Simulation summary

crystal	space group	system	functional	remark	result	expt.
RbNbSe3	Amm2	-	PBEsol	-	atomic volume 27.1 Å3/atom	-
Li4SrSe2Cl2	P4/mmm	-	PET-MAD-S 1.6 (machine-learned potential)	-	atomic volume 24.0 Å3/atom	-
MoAg	Pm-3m, no. 221	-	EAM (force field)	doubtful: the cell is unstable against strain in DFT	bulk elastic modulus 218 GPa	-
cubic perovskite CaTiO₃	-	P = 6 GPa	r2SCANh	-	computed band gap 3.24 eV	CaTiO3 (perovskite, Pnma) at ambient pressure: band gap 3.49 eV (commercial sample)
InScN2	Pna21	-	PBE	doubtful	hole effective mass m_h* harmonically averaged over directions 2.946 m_0	-
Cs2TaNbO6	P4/mmm	-	PBE	-	average electron effective mass 0.40 m_0	-
CuPt-ordered GaAs₀.₅Sb₀.₅	-	-	PBEsol	-	atomic volume 25.6 Å3/atom	-
WS₂	-	two-dimensional crystal	HSE06	-	computed minimum vertical band gap 2.584 eV	-
Hg₆S₃SeTe₂	P3m1, no. 156	-	PW91	doubtful: it includes the strain energy of another functional's geometry	formation energy per atom -0.15 eV/atom	-
ordered Ga₀.₇₅Al₀.₂₅N	Pm, no. 6	[010], [001] shear strain component = +3%	PBEsol	-	mean nearest-neighbour distance 1.916 Å; shortest bond length from N to its first coordination sphere 1.895 Å; distance from N to its farthest first-shell neighbor 1.961 Å	-
TiN	P6₃/mmc, no. 194	with the lattice vectors of HfN	PBE	-	mean nearest-neighbour distance 2.278 Å; mean Ti-site bond distance (CN = 6) 2.278 Å	-
ordered Ba₀.₅Ca₀.₅TiO₃	P4mm, no. 99	-	HSE06	-	computed band gap 3.19 eV	-
ordered Hf₀.₂₅Zr₀.₅Ti₀.₂₅Si	Pmm2, no. 25	P = 9 GPa	SCAN	-	N(E) within ~0.2 eV of E_F 0.428 states/eV per atom	-
tetragonal PbTiO3	P4mm	-	rev-vdW-DF2	-	Debye temperature from elastic constants 348.6 K	Debye temperature 337 K (polycrystal, calorimetric, specific heat)
MoSe₂	-	two-dimensional crystal, uniaxially strained in-plane by +2%, normal to a shortest lattice vector	optB86b-vdW	-	electron affinity 4.08 eV	-
WTaCo₆	P-6m2, no. 187	-	MACE-MPA-0 (machine-learned potential)	-	formation energy per atom -0.14 eV/atom	-
CsFeS₂	Immm, no. 71	+1.5% axial strain in the [010] direction	r2SCAN	doubtful	average electron effective mass 4.66 m_0	-
CaHfAu₂Sn₄	P4/mmm, no. 123	-	PET-OMAD-S (machine-learned potential)	-	bulk elastic modulus 75 GPa	-
Ti₈CN₃	C222, no. 21	P = 4 GPa	PBEsol	-	N(E) within ~0.4 eV of E_F 0.498 states/eV per atom	-
ordered Mg₀.₂Zn₀.₈O	I-4m2, no. 119	-1.5% axial strain in the [001] direction	r2SCAN	-	average strain perpendicular to the loading direction 0.647 %	-
Zr₂InSi	P6₃/mmc, no. 194	-	MACE-MPA-0 (machine-learned potential)	without LO-TO splitting	highest-frequency Γ mode without LO–TO splitting 360 cm^-1	-
cubic KTaO₃	-	biaxially strained by +1% in the (001) plane	rSCAN	-	atomic volume 12.9 Å3/atom	unstrained KTaO3 (Pm-3m): volume 12.69 Å³/atom (298 K, diffraction)
WTeO₆	R-3, no. 148	-	PET-OMat-S (machine-learned potential)	-	atomic volume 12.9 Å3/atom	-
Li2PbIn	P4/mmm	-	PET-OMAD-S (machine-learned potential)	-	atomic volume 20.2 Å3/atom	-
CoNbS₄	-	two-dimensional crystal, uniaxial Δa/a_0 = +1.5% at fixed transverse dimensions, with a the shortest lattice vector	PBE	-	valence band maximum below the vacuum level 5.29 eV	-
ZrTaPtZn	P4mm, no. 99	-	r2SCAN	-	formation energy per atom -0.37 eV/atom	-
ZnSiN2	P3m1	-	PBE	-	a-axis lattice constant 3.076 Å; unit-cell parameter c 5.266 Å; density ρ 4.675 g/cm3; mean nearest-neighbour distance 1.795 Å; shortest bond length from Zn to its first coordination sphere 1.956 Å; distance from Zn to its farthest first-shell neighbor 2.118 Å	-
CdMg₂Sb₂	P-3m1, no. 164	-	WC	-	N(E) within ~0.2 eV of E_F 0.183 states/eV per atom	-
Te	Pm-3m, no. 221	[110], [001] shear strain component = +4.5%	PBE	doubtful	strain energy E_s 1.368 meV atom⁻¹	-
ordered Ge₂.₅Si₀.₅N₄	Pm, no. 6	biaxially strained by +1% in the (100) plane	HSEsol	-	computed minimum vertical band gap 3.873 eV	-
CoRuCuAl	I-4m2, no. 119	-	PBEsol	-	computed band gap 0.00 eV	-
MoSTe	-	two-dimensional crystal, uniaxially strained by -1% along a shortest lattice vector	LDA (VWN)	-	hole effective mass m_h* harmonically averaged over directions 8.492 m_0	-